Calculated properties

- In4GeP2S (I-42m): mBEEF volume 26.9 Å³/atom
- Pt-Zn compound Pt3Zn (Cmmm): PET-OMat-S (machine-learned potential) volume 15.2 Å³/atom [expt.: Pt3Zn (Pm-3m): volume 14.75 Å³/atom (diffraction)]
- orthorhombic tridymite (SiO2) (C2221), -2% biaxial strain in the (100) plane: PET-OMAD-S+D3(BJ) (machine-learned potential) volume 13.7 Å³/atom [expt.: unstrained SiO2 (C2221): volume 15.08 Å³/atom (diffraction)]
- HfO2 (Pca21): r2SCAN volume 11.0 Å³/atom [expt.: HfO2 (P21/c): volume 11.53 Å³/atom (diffraction)]
- MgCdZn3S5 (R3m), +2% biaxial strain in the (0001) plane: r²SCAN+D4 volume 21.6 Å³/atom
- Sc-Ir-Ru-Tl compound Sc3IrRuTl (I4/mmm): r²SCAN+SOC volume 18.5 Å³/atom
- Sr2ZnCd3Sn2Si2 (C2): SG4 volume 23.8 Å³/atom
- Pd-Au-Cd-Ag compound Pd6Au2CdAg3 (I4mm): TM volume 15.9 Å³/atom
- BAlAs2 (Pmm2), (001)-plane biaxial strain: +3%: SCAN+rVV10 volume 18.5 Å³/atom
- aluminum monophosphide (P42/mnm), ε_[001] = -1.5%, uniaxial: PBEsol volume 21.3 Å³/atom
- Ba3Sc2ZrO9 (barium scandium zirconium oxide) (P-3m1), (11-20)-plane biaxial strain: +1.5%: MACE-MPA-0 (machine-learned potential) volume 15.3 Å³/atom
- GeHfO4 (Cmmm): vdW-DF volume 11.7 Å³/atom [expt.: GeHfO4 (I41/a): volume 10.34 Å³/atom (diffraction)]